Calculated properties

Calculations on Ta2Nb3As5 (C2/m) with r2SCAN meta-GGA yield a mean atomic volume of 18.8 Å³/atom. Calculations on monoclinic ordered Ga0.5Al0.5P0.75As0.25 (Pm, no. 6) (+3.6% biaxial strain in the (100) plane) with GFN1-xTB (tight binding) yield a mean atomic volume of 23.2 Å³/atom. Calculations on In4PAs3 (R3m) (at 2 GPa) with PBE+D3 yield a mean atomic volume of 27.4 Å³/atom. Calculations on ilmenite-type MnSnO3 (R-3) (at 6 GPa) with SevenNet-0 (machine-learned potential) yield a mean atomic volume of 12.1 Å³/atom. When MnSnO3 (R-3) at ambient pressure is measured, the volume is 12.02 Å³/atom (diffraction). With MACE-MPA-0 (machine-learned potential), we obtain for orthorhombic Zr2TiNbC2Si2 (Pmm2, no. 25) (+0.8% biaxial strain in the (010) plane) a mean atomic volume of 15.4 Å³/atom. With PET-OMat-S (machine-learned potential), we obtain for orthorhombic Rb2PdTe2 (Immm, no. 71) (-1.5% biaxial strain in the (001) plane) a mean atomic volume of 35.5 Å³/atom. With DFT (PBE), we obtain for cubic Ag3Fe (Fm-3m, no. 225) a mean atomic volume of 16.7 Å³/atom. With PBE+D3(BJ), we obtain for BiSbSTe2 (Cm) a mean atomic volume of 29.6 Å³/atom.